Calculated properties

* hafnia (No. 137), (100)-oriented surface, 7.2 Å slab: DFT-r2SCAN computed Eg^dir 4.390 eV [experiment: bulk HfO2 (phase not stated): smallest direct gap 5.9 eV]
* CuInPI (No. 160), (11-20)-oriented surface, 10.3 Å slab: DFT-PBE (remark: doubtful: it includes the strain energy of another functional's geometry) E_surf 0.3 J m⁻²
* ordered Ta0.5Nb0.5C (No. 187), (11-20)-oriented surface, 5.6 Å slab: DFT-PBE mean nearest-neighbour (NN) spacing 2.084 Å, z_max − z_min of the slab's atomic positions 4.132 Å, separation of the closest pair of atoms 2.039 Å
* indium gallium aluminum arsenide (InGa4Al3As8) (No. 6): PBEsol+D3(BJ) computed band gap 0.6 eV
* indium monoselenide (No. 160), free-standing 2D crystal, 3L: revPBE+D3(BJ) electron affinity (EA) 4.5 eV [experiment: InSe (layered, R3m): electron affinity 4.45 eV (few layers)]
* InAl2As3 (P3m1), (11-20) surface, 4.1 Å film: HSE06@PBE computed Eg^dir 2.600 eV
* cadmium iron oxide (CdFeO2) (No. 98): PBE+U (remark: doubtful: it includes the strain energy of another functional's geometry) ΔH_mix relative to FeO (P42/mmc) and CdO (P42/mmc) -77.60 meV/atom
* cadmium mercury zinc selenide (CdHgZnSe3) (No. 44), Bi_Hg, 1 of 5 replaced: DFT-PBEsol (remark: doubtful) substitution energy E_sub 1.1 eV
* ordered Ge1.5Si1.5N4 (No. 174): rSCAN computed largest Eg near the Fermi energy 3.794 eV, computed energy of the lowest unoccupied state relative to the highest occupied state 3.794 eV
* GeSb2STe3 (R3m), sheet, 1 layer: DFT-HSE06 (remark: doubtful) electron affinity (EA) 4.2 eV
* ordered ZnSe0.5Te0.5 (No. 156): Stillinger-Weber (force field) C44 28.31 GPa, Hill-averaged Poisson ratio 0.316, speed of sound (longitudinal, polycrystalline) 4.722 km s⁻¹, transverse sound velocity vt of the polycrystalline aggregate 2.448 km s⁻¹, elastic-constant Debye temperature TD 276.6 K
* Be4TeO7 (No. 216), Va_O[0] (4-fold site), 48-atom supercell: DFT-PBEsol mean outward relaxation of the nearest neighbours around the defect -0.041 Å, maximum host-atom displacement Δr_max 0.041 Å
* LiNbO3-type magnesium metasilicate: DFT-PBE average volume per atom 9 Å^3/atom [experiment: MgSiO3 (Pbca): volume 10.40 Å³/atom (diffraction)]
* GaAlN2 (P3m1): HSE06@PBE computed band gap 4.2 eV
* Ga4Te2SeS (No. 156), Va_S[0], 32-atom simulation cell, with respect to the elemental phases: PET-OMAD-S+D3(BJ) (machine-learned potential) E_f 3.3 eV
* intermetallic Fe8CoNi7 (No. 10): EAM (force field) bulk modulus B 139 GPa
* ZnSn2O5 (Cmcm), (001) surface, 15.6 Å film: LAK IP 6.8 eV
* ordered Si0.5Ge0.5O2 (No. 65): DFT-PBE lattice parameter along the a axis 6.144 Å, b lattice parameter 6.207 Å, c-axis length 2.809 Å, density 5.106 g/cc, mean nearest-neighbour (NN) spacing 1.829 Å, separation of the closest pair of atoms 1.815 Å
* lutetium nickel borocarbide (No. 139), (100)-oriented surface, 6.9 Å slab: DFT-r2SCAN E_surf 2.5 J m⁻²
* hcp copper (No. 194), (0001)-oriented surface, 12.3 Å slab: optB88-vdW E_surf 1.4 J m⁻² [experiment: Cu (Fm-3m): mean surface energy 1.65 J/m² (solid-vapor)]
* intermetallic Al2CoCu (No. 123), (110)-oriented surface, 6.0 Å slab: DFT-r2SCAN work function Φ 4.8 eV
* Zn2Cd2TeSe2S (No. 3): Stillinger-Weber (force field) transverse sound velocity vt of the polycrystalline aggregate 2.393 km s⁻¹, elastic-constant Debye temperature TD 268.7 K
* barium tin zirconium oxide (BaSnZr2O6) (No. 25), Au_Sn, 1 of 4 replaced: DFT-r2SCAN total magnetic moment per cell 1 μ_B, maximum atom-resolved spin moment 0.216 μ_B
* gallium aluminum arsenide (GaAl2As3) (No. 44), (100)-oriented surface, 10.2 Å slab: PET-OMAD-S (machine-learned potential) E_surf 0.7 J m⁻²